Task: estimate the revTPSS result for NiAs-type PtSn [P63/mmc, #194] (-1.5% (0001) biaxial strain).
Answer: average volume per atom 20 Å³ per atom
When unstrained PtSn (P63/mmc) is measured, the volume is 19.91 Å³/atom (diffraction).

Q: What does DFT-LDA give for Cu6SnWSe8 [F-43m, #216]?
A: The average volume per atom is 21 Å³ per atom.

Q: What does PET-OMAD-S (machine-learned potential) give for MgHg2ZnS4 [P3m1, #156]?
A: The average volume per atom is 23 Å³ per atom.

Q: What does DFT (PBEsol) give for Sc2CuAl3 [R-3m, #166]?
A: The average volume per atom is 17 Å³ per atom.

Q: What does r2SCAN meta-GGA give for CaPt2Sn [P4/mmm, #123]?
A: The average volume per atom is 19 Å³ per atom.

Task: estimate the SCAN+rVV10 result for Ir4Co [I4/m].
Answer: average volume per atom 13 Å³ per atom

Task: estimate the MACE-MPA-0 (machine-learned potential) result for Ru3CuAl4 [Pmmm, #47].
Answer: average volume per atom 13 Å³ per atom

Task: estimate the optB88-vdW result for CoSn2 [Fm-3m, #225] (+1% (001) biaxial strain).
Answer: average volume per atom 21 Å³ per atom
When unstrained CoSn2 (I4/mcm) is measured, the volume is 18.42 Å³/atom (diffraction).

Q: What does PET-OMAD-S (machine-learned potential) give for WAu5 [Cmmm, #65]?
A: The average volume per atom is 17 Å³ per atom.

Q: What does r2SCAN+D3(BJ) give for Cs2LiRhF6 [P-3m1]?
A: The average volume per atom is 17 Å³ per atom.

Task: estimate the r2SCAN meta-GGA result for Ba4PtP [P2/m, #10].
Answer: average volume per atom 49 Å³ per atom

Q: What does HSE06 hybrid DFT give for Mn3Si [P63/mmc, #194] (remark: not the ground state; doubtful)?
A: The average volume per atom is 15 Å³ per atom.
Experimentally, Mn3Si (Fm-3m) has a volume of 11.71 Å³/atom (diffraction).

Task: estimate the r2SCAN+D3(BJ) result for Zn2Ge [Fm-3m].
Answer: average volume per atom 17 Å³ per atom

Q: What does PET-MAD-S 1.6 (machine-learned potential) give for anatase (TiO2)?
A: The average volume per atom is 11 Å³ per atom.
In experiments on it, the volume is 11.36 Å³/atom (diffraction).

Task: estimate the r2SCAN meta-GGA result for Ta2CoAl3 [R-3m] (+0.5% uniaxial strain along [11-20]).
Answer: average volume per atom 15 Å³ per atom

Q: What does PET-MAD-S 1.6+D3(BJ) (machine-learned potential) give for K2MgH3F [Immm, #71] (at p = 6 GPa)?
A: The average volume per atom is 13 Å³ per atom.

Task: estimate the OFR2 result for Y3Al [Pm-3m, #221].
Answer: average volume per atom 27 Å³ per atom

Task: estimate the HISS result for La4Al4SeS [C2/m].
Answer: average volume per atom 26 Å³ per atom

Task: estimate the optPBE-vdW result for Ca3Sc2O7 [I4/mmm, #139].
Answer: average volume per atom 14 Å³ per atom

Q: What does DFT (PBEsol) give for InGa4N4Sb [Cm, #8]?
A: The average volume per atom is 15 Å³ per atom.

Q: What does r2SCAN+rVV10 give for PbSnTe2 [R3m, #160] (+1.2% strain applied along the [1-100] axis)?
A: The average volume per atom is 34 Å³ per atom.

Q: What does r2SCAN+rVV10 give for La2RhNi2 [Immm, #71]?
A: The average volume per atom is 19 Å³ per atom.

Task: estimate the BEEF-vdW result for CaLaIn4 [Imm2] (-2% uniaxial strain along [100]).
Answer: average volume per atom 29 Å³ per atom

Q: What does DFT-LDA give for Ga3NAs2 [P3m1]?
A: The average volume per atom is 18 Å³ per atom.